Calculated properties

Crystal, Space group, System, Theory, Remark, Computed band gap [eV], observed
H8N2ClF, F-43m, -, DSH, -, 9.4, -
In3GaP2As2, Amm2, -, PBEsol+D3(BJ), -, 0.0, -
Zr2FeN, P63/mmc, -, HSE12s, -, 0.0, -
SiI3F, Pnma, under an applied pressure of 4.5 GPa, HSE06+D3(BJ), -, 3.7, -
ULa2O6, P-3m1, -, DD-RSH-CAM, -, 4.2, -
Cd4GeSiO8, P2/m, -, HSE06, -, 2.4, -
Eu2SnSeTe2, Immm, -, HSE06, -, 0.9, -
ScIn4, P21/m, on the lattice of YIn4, HSEsol, -, 0.0, -
MgMnZn, P4/nmm, -, r²SCAN+rVV10, -, 0.0, -
InGaMgO4, R3m, -, HSE06, -, 3.8, -
BiN2F5, Immm, (100) in-plane biaxial strain of +3%, evGW0@r²SCAN, -, 7.3, -
C14H12O8S4, P-1, (001) in-plane biaxial strain of -2%, rVV10, -, 0.7, -
C8H26Al2N4, P-1, under an applied pressure of 4.5 GPa, GLLB-SC, -, 6.6, -
HfPtIn5, P4/mmm, -, WC, -, 0.0, -
Ni3B2, Immm, +2% uniaxial strain along [001], PBEsol, -, 0.0, -
Fe4SnC2Se, P-6m2, keeping the V4SnC2Se lattice, r2SCAN, -, 0.0, -
dolomite-type MgCdC2O6, R-3, -, HSE06, -, 5.7, -
PbMgSe2, P4/mmm, -, HSE06, -, 0.0, -
CaLiGe, P63/mmc, keeping the CaZnGe lattice, BEEF-vdW, -, 0.0, -
B20 CrGe, P213, -, v2-sregTM, -, 0.0, -
BaCuBiS3, P21/m, +0.75% [010] uniaxial strain, PBEsol, -, 0.9, -
TaNbVN3, P3m1, +0.5% biaxial strain in the (0001) plane, PBEsol, -, 0.0, -
Cs2SCl2Br4, I4/mmm, -, DD-r²SCANH, -, 3.4, -
MnHfF6, Fm-3m, uudd state, r²SCAN0, -, 7.3, -
SrZnAsH, R-3m, keeping the CaZnAsH lattice, PBEsol, -, 0.4, -
Ba3Fe2SnO9, P-3m1, -, HSE06, -, 0.0, -
MnBiAsO5, P-1, -, HSE06, -, 3.8, -
HoSCl, Pmmn, at 8 GPa, rev-vdW-DF2+SOC, doubtful: the gap is so narrow that the bands may be crossed or inverted, 0.1, -
Ca3NiTiO6, R-3c, -, HSE06, -, 4.5, -
ThRhAs, P-43m, -, r2SCAN, -, 0.0, -
TiMoCo6, P-6m2, at 8 GPa, PBEsol, -, 0.0, -
CuGaO2, Pna21, "-2.4% uniaxial strain along [001], other dimensions held", HSE06, -, 1.3, "unstrained CuGaO2 (Pna21): band gap 1.47 eV (powder, diffuse reflectance absorption edge)"